DFT results

Crystal; Space group; Case; Theory; Result; observed
tetragonal AuAl3In2Se8; #81; -; HLE16; "energy at which optical absorption first reaches 10 per micrometre 3.005 eV; 589 nm reflectivity 20.16 %; n at 589 nm 2.620; extinction coefficient at 589 nm 0.144; n at 193 nm 2.310; extinction coefficient at 193 nm 1.494"; -
tetragonal ZrPt3; #139; -; r2SCAN; volume per atom 16.4 A^3/atom; ZrPt3 (Pm-3m): volume 15.88 Å³/atom (diffraction)
tetragonal BaLaMnO4; #107; -; PET-OMat-S (machine-learned potential); lowest ω_opt(Γ) (< 0 if imaginary) 64.91 cm^-1; -
trigonal PdNi4Cu4In3; #156; external pressure of 9 GPa; PBEsol; volume per atom 12.7 A^3/atom; -